Calculated properties

Hf3MoCN3 (Pm-3m) by r²SCAN -> computed band gap 0.00 eV
Ca2Rh2Mg (Immm) by HSE06 -> D(E) averaged from about 0.2 eV below to about 0.2 eV above E_F 0.293 states/eV per atom
RhPdCuAl (F-43m) by HSE06 -> formation energy from the elements -0.78 eV/atom
Ba2CaS3 (Immm) by PBEsol -> formation energy from the elements -2.11 eV/atom
C4N6 (Cmce) by CAM-B3LYP -> computed minimum vertical band gap 6.382 eV
TiTa7 (P4/mmm) by HSE06 -> computed band gap 0.00 eV
BaHfAs2O8 (C2/m) by r²SCAN+D3(BJ) -> average ε_∞ 3.041, static refractive index n(0) averaged over directions 1.744
Mo2C (P-31m) by r²SCAN -> ab-plane electron-phonon resistivity at room temperature 48.16 μΩ·cm, ρ_ph(300 K) along c 50.00 μΩ·cm, λ 1.024, electron mean free path at room temperature 2.228 nm; vs experimental value: Mo2C (Pbcn): electron–phonon coupling constant 0.51 (polycrystal, by McMillan's formula, inverted McMillan formula); Mo2C (hexagonal, P63/mmc): resistivity 71 μΩ cm, resistivity 41 μΩ cm (single crystal, along c, approximate, annealed at 2200 C for 4 h)